First-principles data

At the PBE level, Mg4CdTe5 (space group R3m) shows a density ρ of 4.043 g/cm³, an avg. NN distance rNN of 2.822 Å, an a of 4.620 Å, a lattice parameter c of 56.49 Å and a ⟨dNN⟩ (Te site, 4-fold coordination) of 2.828 Å.
At the PBEsol level, GaAlO3 (space group Cm, #8) ((001)-plane biaxial strain: +0.75%) shows a computed minimum direct band gap of 3.191 eV. When GaAlO3 (alloy, R-3c) is measured, the band gap is 6.45 eV (film, XPS energy-loss onset).
According to r2SCAN, In2AlAs3 (space group Pm, #6) (+1.2% [100] uniaxial strain) has a mean atomic volume of 26.6 Å³/atom.
At the HSEsol level, CrGaS2Br2 (space group Pmm2, #25) shows a computed band-gap energy of 1.49 eV.
According to MACE-MPA-0 (machine-learned potential), Ti3Co3Cu2Al4 (space group C222) (remark: without LO-TO splitting) has a highest optical phonon frequency at Γ of 421 cm⁻¹.
At the PBE level, dimolybdenum phosphide (space group I41/amd, #141) shows an enthalpy of formation of 0.17 eV per atom.
According to LDA, KLiTe (space group P4/nmm, #129) ((001)-plane biaxial strain: +3%) (remark: doubtful) has a reciprocal of the direction-averaged inverse hole effective mass of 0.596 m₀.
According to r2SCAN+rVV10, dititanium nitride (space group P42/mnm, #136) (with the lattice vectors of Zr2N) has a D(E) averaged from about 0.2 eV below to about 0.2 eV above EF of 0.608 states/eV per atom.